{"formula": "Cd2Pb2SeTe3", "sg": "R3m", "case": "on the lattice of Cd2Hg2SeTe3", "xc": "r2SCAN", "remark": "without LO-TO splitting", "top zone-centre optical mode [cm^-1]": 202}
{"formula": "CaPdRuSi2", "sg": "I-4m2", "xc": "r2SCAN", "remark": "without LO-TO splitting", "top zone-centre optical mode [cm^-1]": 406}
{"formula": "tetragonal BiIn₂Ni₄SbTi₄", "sg": "I4̄, tetragonal", "case": "-0.5% biaxial strain in the (001) plane", "xc": "HSEsol", "remark": "without LO-TO splitting", "top zone-centre optical mode [cm^-1]": 280}
{"formula": "rhombohedral potassium azide", "sg": "R3̄m, rhombohedral", "measured": "KN3 (I4/mcm): highest zone-centre phonon = 2030 cm⁻¹ (powder, IR spectroscopy)", "xc": "PET-OMat-S (machine-learned potential)", "remark": "without LO-TO splitting", "top zone-centre optical mode [cm^-1]": 2165}
{"formula": "monoclinic N₂Na₂Si", "sg": "C2/m, monoclinic", "xc": "GAM", "remark": "without LO-TO splitting", "top zone-centre optical mode [cm^-1]": 1246}
{"formula": "trigonal Al₄NP₂Sb", "sg": "P3m1, trigonal", "case": "on the lattice of Ga4NP2Sb", "xc": "PBEsol", "remark": "without LO-TO splitting", "top zone-centre optical mode [cm^-1]": 695}
{"formula": "monoclinic Cs₂ScAlTe₄ (cesium scandium aluminum telluride)", "sg": "C2, monoclinic", "case": "+3% biaxial strain in the (001) plane", "xc": "PBEsol", "remark": "without LO-TO splitting", "top zone-centre optical mode [cm^-1]": 337}
{"formula": "rhombohedral Ca-Mg-Au compound Ca₂Mg₃Au", "sg": "R3̄m, rhombohedral", "xc": "SevenNet-l3i5 (machine-learned potential)", "remark": "without LO-TO splitting", "top zone-centre optical mode [cm^-1]": 283}
{"formula": "tetragonal Sr₃PbSe₄ (strontium lead selenide)", "sg": "P4/mmm, tetragonal", "case": "+0.5% biaxial strain in the (001) plane", "xc": "PBEsol", "remark": "without LO-TO splitting", "top zone-centre optical mode [cm^-1]": 157}
{"formula": "orthorhombic germanium disulfide", "sg": "Pna2₁, orthorhombic", "case": "on the lattice of SiS2", "xc": "r2SCAN", "remark": "without LO-TO splitting", "top zone-centre optical mode [cm^-1]": 429}
{"formula": "orthorhombic Y₃GaSe₂ (yttrium gallium selenide)", "sg": "Immm, orthorhombic", "xc": "r2SCAN", "remark": "without LO-TO splitting", "top zone-centre optical mode [cm^-1]": 207}
{"formula": "antiperovskite HgMn₃N", "xc": "PET-OMat-S (machine-learned potential)", "remark": "not the ground state; without LO-TO splitting", "top zone-centre optical mode [cm^-1]": 520}